Calculations on NaIn(TeO3)2 (Pbca) with B3LYP yield a lattice constant a of 8.517 Å, a lattice constant b of 13.887 Å and a lattice constant c of 10.737 Å. In the lab, NaIn(TeO3)2 (Pbca) shows a = 8.265, b = 13.568, c = 10.673 Å (298 K, diffraction, on the paper's own axes).
Calculations on demicheleite-(I) (bismuth sulfoiodide) (Pnma) with optB86b-vdW yield a lattice constant a of 8.518 Å, a lattice constant b of 4.166 Å and a lattice constant c of 10.358 Å. Experiment gives it a = 8.46, b = 4.14, c = 10.15 Å (diffraction, on the paper's own axes).
With PBE0, we obtain for type-II clathrate Na3Si17 a lattice constant a of 14.679 Å. When it is measured, a = 14.712 Å (clathrate-II, 300 K, synchrotron powder XRD).
Calculations on LiH (Fm-3m) with r²SCAN+rVV10 yield a lattice constant a of 3.998 Å. Experiment gives it a = 4.027 Å (diffraction).
Calculations on K2PdSe10 (Pbam) with B3LYP (remark: it relaxed far from the starting structure) yield a lattice constant a of 9.291 Å, a lattice constant b of 17.539 Å and a lattice constant c of 11.437 Å.
Calculations on bismuth copper oxyselenide (P4/nmm) with vdW-DF3-opt2 yield a lattice constant a of 3.929 Å and a lattice constant c of 8.998 Å. When BiCuOSe (P4/nmm) is measured, a = 3.921, c = 8.913 Å (298 K).
With revPBE+D3, we obtain for CaIrO3 (Cmcm) a lattice constant a of 3.183 Å, a lattice constant b of 9.742 Å and a lattice constant c of 7.302 Å. In the lab, it shows a = 3.145, b = 9.864, c = 7.298 Å (295 K, synchrotron powder X-ray diffraction, on the paper's own axes).
Calculations on CsErZnSe3 (Cmcm) with SCAN yield a lattice constant a of 4.108 Å, a lattice constant b of 16.025 Å and a lattice constant c of 10.826 Å. Measurements on it find a = 4.117, b = 15.816, c = 10.857 Å (153 K, diffraction, on the paper's own axes).
With RPBE, we obtain for orthorhombic terbium manganite a lattice constant a of 6.034 Å, a lattice constant b of 7.424 Å and a lattice constant c of 5.362 Å. Experiment gives TbMnO3 (Pnma) a = 5.856, b = 7.401, c = 5.302 Å (diffraction, on the paper's own axes).
With r²SCAN+D3, we obtain for CsCl-type MgAg a lattice constant a of 3.274 Å. Experimentally, it has a = 3.287 Å (CsCl type (B2)).
Calculations on BiMg2VO6 (Pnma) with r²SCAN0 yield a lattice constant a of 12.202 Å, a lattice constant b of 5.409 Å and a lattice constant c of 7.856 Å.
With BEEF-vdW, we obtain for covellite CuS (P63/mmc) a lattice constant a of 3.843 Å and a lattice constant c of 16.678 Å. As measured, CuS (P63/mmc) has a = 3.79, c = 16.38 Å (covellite type (B18)).
With HSE06, we obtain for diamond cubic Si (Fd-3m) a lattice constant a of 5.437 Å. Measurements on it find a = 5.431 Å (α, cF8, 298 K).
Calculations on iodine monochloride (P21/c) with MS2 (remark: it relaxed far from the starting structure) yield a lattice constant a of 12.915 Å, a lattice constant b of 4.562 Å, a lattice constant c of 11.776 Å and a cell angle β of 113.72 degrees.
Calculations on RuIn3 (P42/mnm) with PBEsol yield a lattice constant a of 6.979 Å and a lattice constant c of 7.236 Å. In experiments on it, a = 7.003, c = 7.247 Å (diffraction).
With LDA, we obtain for cadmium telluromolybdate (P-421m) a lattice constant a of 5.201 Å and a lattice constant c of 8.754 Å. Experiment gives it a = 5.284 Å (tetragonal).